{"formula": "AgGaNBr", "sg": "No. 160", "xc": "GGA-PBE", "remark": "doubtful: it includes the strain energy of another functional's geometry", "formation energy per atom [eV per atom]": -0.12}
{"formula": "Al7InP3As2Sb3", "sg": "No. 6", "xc": "r2SCAN meta-GGA", "formation energy per atom [eV per atom]": -0.44}
{"formula": "TlIn3S4", "sg": "No. 121", "xc": "optB86b-vdW", "formation energy per atom [eV per atom]": -0.40}
{"formula": "Sn3Si5", "sg": "No. 215", "xc": "GGA-PBEsol", "formation energy per atom [eV per atom]": 0.13}
{"formula": "In3Al2GaN6", "sg": "No. 157", "xc": "GGA-PBE", "remark": "doubtful: it includes the strain energy of another functional's geometry", "formation energy per atom [eV per atom]": -0.39}
{"formula": "W2SeTe3", "sg": "No. 12", "case": "ultrathin sheet, 1 layer", "xc": "rev-vdW-DF2", "formation energy per atom [eV per atom]": -0.08}
{"formula": "Ti3Mo4", "sg": "No. 12", "xc": "PET-OMat-S (machine-learned potential)", "formation energy per atom [eV per atom]": -0.10}
{"formula": "HfTa2Si6", "sg": "C222", "xc": "WC", "remark": "doubtful: it includes the strain energy of another functional's geometry", "formation energy per atom [eV per atom]": -0.58}
{"formula": "CaF2-type nickel disilicide", "xc": "MACE-MPA-0 (machine-learned potential)", "formation energy per atom [eV per atom]": -0.35, "measured": "formation enthalpy -87.7 kJ/mol (thermochemical value of Oelsen and Samson-Himmelstjerna)"}
{"formula": "CuSiO3 (copper(II) metasilicate)", "sg": "No. 51", "case": "ultrathin sheet, 1 layer", "xc": "SevenNet-l3i5 (machine-learned potential)", "remark": "not the ground state; doubtful: it includes the strain energy of another functional's geometry", "formation energy per atom [eV per atom]": -1.78}
{"formula": "TiTaN2", "sg": "No. 164", "xc": "GGA-PBEsol", "remark": "doubtful: it includes the strain energy of another functional's geometry", "formation energy per atom [eV per atom]": -1.39}
{"formula": "Zr2VC3", "sg": "No. 71", "xc": "GGA-PBE", "remark": "doubtful: it includes the strain energy of another functional's geometry", "formation energy per atom [eV per atom]": -0.64}
{"formula": "GaAlO3", "sg": "No. 161", "xc": "MACE-MPA-0 (machine-learned potential)", "formation energy per atom [eV per atom]": -2.58}
{"formula": "Sn2GeCSi4O16", "sg": "No. 5", "xc": "revTPSS", "remark": "doubtful: it includes the strain energy of another functional's geometry", "formation energy per atom [eV per atom]": -2.02}
{"formula": "TiBiRu2O6", "sg": "No. 146", "xc": "SevenNet-l3i5 (machine-learned potential)", "remark": "doubtful: it relaxed to a cell whose proportions differ from the given one's by over 8%", "formation energy per atom [eV per atom]": -1.35}
{"formula": "Cu2TeSe", "sg": "No. 187", "xc": "r²SCAN+SOC", "remark": "doubtful: it includes the strain energy of another functional's geometry", "formation energy per atom [eV per atom]": -0.02}
{"formula": "In3GaSe4", "sg": "No. 6", "xc": "PBE+D3(BJ)", "formation energy per atom [eV per atom]": -0.49}
{"formula": "SnGeO4", "sg": "Cmmm", "xc": "PBE+D3", "remark": "doubtful: it includes the strain energy of another functional's geometry", "formation energy per atom [eV per atom]": -1.55}
{"formula": "CdInGaS4", "sg": "Ama2", "xc": "DFT-LDA", "remark": "doubtful: it includes the strain energy of another functional's geometry", "formation energy per atom [eV per atom]": -0.69}
{"formula": "YPd2Sb2", "sg": "No. 129", "xc": "PET-MAD-S 1.6 (machine-learned potential)", "formation energy per atom [eV per atom]": -0.77}
{"formula": "Ca2Bi", "sg": "I4/mmm", "xc": "GGA-PBE", "formation energy per atom [eV per atom]": -0.78}
{"formula": "alpha-quartz silicon(IV) oxide", "sg": "No. 152", "xc": "GGA-PBE", "remark": "doubtful: it includes the strain energy of another functional's geometry", "formation energy per atom [eV per atom]": -2.80, "measured": "formation enthalpy -910.9 kJ/mol (low quartz (α-quartz), 298 K)"}
{"formula": "Sn2SeO3", "sg": "No. 166", "xc": "GGA-PBEsol", "formation energy per atom [eV per atom]": -1.24}
{"formula": "CaLaCu4Ge4", "sg": "No. 12", "xc": "optB88-vdW", "remark": "doubtful: it includes the strain energy of another functional's geometry", "formation energy per atom [eV per atom]": -0.43}
{"formula": "Sb3Se8", "sg": "No. 148", "xc": "GGA-PBEsol", "formation energy per atom [eV per atom]": -0.05}
{"formula": "Rh2Cu3Al5", "sg": "No. 8", "xc": "r2SCAN meta-GGA", "remark": "doubtful: it includes the strain energy of another functional's geometry", "formation energy per atom [eV per atom]": -0.53}
{"formula": "SnPbSSe", "case": "sheet", "xc": "rSCAN", "remark": "doubtful: it includes the strain energy of another functional's geometry", "formation energy per atom [eV per atom]": -0.48}
{"formula": "Cd2ZnCl6", "sg": "No. 12", "xc": "PET-OMAD-S+D3(BJ) (machine-learned potential)", "formation energy per atom [eV per atom]": -1.17}
{"formula": "Al3InP2As2", "sg": "No. 1", "xc": "r2SCAN meta-GGA", "formation energy per atom [eV per atom]": -0.60}
{"formula": "Hf2ZrS2Se4", "sg": "No. 156", "xc": "PBE+D3(BJ)", "formation energy per atom [eV per atom]": -1.45}
{"formula": "GeSb2Te4 (GST-124)", "sg": "No. 160", "xc": "optB86b-vdW", "remark": "doubtful: it includes the strain energy of another functional's geometry", "formation energy per atom [eV per atom]": -0.11, "measured": "GeSb2Te4 (phase not stated): formation enthalpy -92 kJ/mol"}
{"formula": "HfNbSe4", "sg": "No. 10", "xc": "MACE-MPA-0 (machine-learned potential)", "remark": "doubtful: it includes the strain energy of another functional's geometry", "formation energy per atom [eV per atom]": -1.04}